DFT results

r2SCAN+rVV10 run on SbTeI (space group C2/m) finished: shear modulus = 10 GPa, Young's modulus = 26 GPa
r²SCAN run on ZnGa2GeN4 (space group I-42m) finished: density = 6.10 g/cm³, energy above competing phases = 6 meV/atom, cohesive energy = 4.26 eV/atom
r2SCAN+rVV10 run on ScHf2N3 (space group C2/m) finished: least plasma energy over polarisations = 6.78 eV, ratio of the second-greatest to the greatest of the three principal plasma energies = 0.97, share of sunlight that a flat surface absorbs = 15 %, transmittance of daylight through a film 10 nm thick = 80 %, plasmonic quality −ε1/ε2 at 633 nm = 9.08, reflectance at 633 nm = 94 %
RPBE run on Fe3Al (space group Fm-3m), compare: structure finished: volume in RPBE = 12.21 Å³ per atom, formation energy in RPBE = -0.179 eV per atom, largest moment on an atom in RPBE = 2.45 μB; vs measured: formation enthalpy = -78 kJ/mol (assessed experimental data)
r²SCAN run on Lu11Sn10 (space group I4/mmm) finished: density = 9.61 g/cm³, energy above competing phases = -3 meV/atom, cohesive energy = 4.53 eV/atom, states at Fermi level = 0.55 per eV per atom
r²SCAN run on ScZrRu2 (space group Fm-3m) finished: width of the hyperbolic range of photon energy = 0.00 eV, chroma C* = 4, lightness L* = 75, redness a* = 1, yellowness b* = 4, least plasma energy over polarisations = 5.91 eV
r²SCAN run on Zr5AlSn2 (space group I4/mcm) finished: width of the hyperbolic range of photon energy = 0.00 eV, chroma C* = 1, lightness L* = 73, redness a* = 0.00, yellowness b* = 1, least plasma energy over polarisations = 1.91 eV
HSEsol run on Ti3GeO8 (space group P2/m) finished: formation energy = -2.91 eV per atom
r²SCAN run on La2Ti2SiO9 (space group C2/m) finished: density = 5.18 g/cm³, energy above competing phases = -6 meV/atom, cohesive energy = 6.91 eV/atom
r²SCAN run on Mn3Fe(012) surface (space group Pmmm) finished: work function = 4.46 eV
PBEsol+U+V (U and V by linear response) run on FeBrCl (space group Cmc2_1), element: Fe finished: largest moment of an atom by PBEsol+U+V = 3.62 μB
r2SCAN+U+rVV10 run on CaFeSi2O6 (space group C2/c) finished: bulk modulus = 124 GPa; vs measured: bulk modulus = 117 GPa (hedenbergite, single crystal, 298 K, X-ray diffraction)
the Bethe-Salpeter equation for an X-ray absorption spectrum (on r2SCAN's bands) run on PrPS (space group Pnma) finished: cross-section at the first peak of the P K edge by the Bethe-Salpeter equation = 0.32 Mb
HSE run on AgCdGaTe3 (space group Cm), temperature: 300 finished: lattice thermal conductivity in its best direction at 300 K by the Boltzmann equation in HSE06 = 2.45 W/(m K), mean lattice thermal conductivity with one isotope of each element at 300 K by the Boltzmann equation in HSE06 = 2.30 W/(m K), share of the heat-carrying phonons' scattering that is by four-phonon collisions at 300 K by the Boltzmann equation in HSE06 = 21.3 %, free path beyond which half of the heat is carried at 300 K by the Boltzmann equation in HSE06 = 97.2 nm, lattice thermal conductivity along a at 300 K by the Boltzmann equation in HSE06 = 2.27 W/(m K), lattice thermal conductivity along b at 300 K by the Boltzmann equation in HSE06 = 2.45 W/(m K)
GGA-PBEsol run on GaSiO3 (space group P21) finished: bulk modulus = 36 GPa
r2SCAN+rVV10 run on SmAl3Br12(0001) surface (space group P3_121) (remark: may be polar) finished: surface energy = 0.23 J/m²
AMSET without the carriers' screening of phonons (r2SCAN's bands fitted to HSE06's, with spin-orbit coupling) run on ZnSnF4 (space group P-1) finished: mobility of electrons at 900 K by AMSET = 2 cm²/(V s), peak power factor with electrons at 900 K by AMSET = 1.8 μW/(cm K²), Seebeck coefficient with 10¹⁹ electrons per cm³ at 900 K by AMSET = -414 μV/K, peak figure of merit with electrons at 900 K for an assumed lattice = 0.14, mobility of electrons at 900 K by AMSET along the second-best axis = 1 cm²/(V s), rate at which polar phonons scatter electrons in the pure crystal at 900 K = 1210.0 per ps
r²SCAN run on Zr8O3N2 (space group C2/m) finished: formation energy = -1.94 eV per atom
anisotropic Eliashberg theory in r2SCAN run on Zr8C5 (space group R-3m) finished: superconducting temperature by anisotropic Eliashberg theory in r2SCAN, with any correction for spin-orbit coupling = 0.0 K
r2SCAN+rVV10 run on Na2H4Te2O7(011) surface (space group P-1) finished: surface energy = 0.44 J/m²
r2SCAN+DMFT at 600 K with a fixed double counting, paramagnetic, with an assumed rate for phonons run on Heusler Co2FeGa finished: paramagnet's resistivity at 600 K by DMFT = 201 μΩ cm, paramagnet's Seebeck coefficient at 600 K by DMFT = -18 μV/K
r2SCAN+D4 run on Th4C3 (space group R-3m) (remark: the magnetic order is undecided) finished: magnetic moment = 0.08 μB per atom
r²SCAN run on Hf5Sn2 (space group Cmcm) finished: magnetic moment = 0.00 μB per atom
r2SCAN+rVV10 run on Cu2BeSnS4 (space group I-42m) finished: lattice thermal conductivity in its best direction at 300 K by the Boltzmann equation in r2SCAN = 8.04 W/(m K)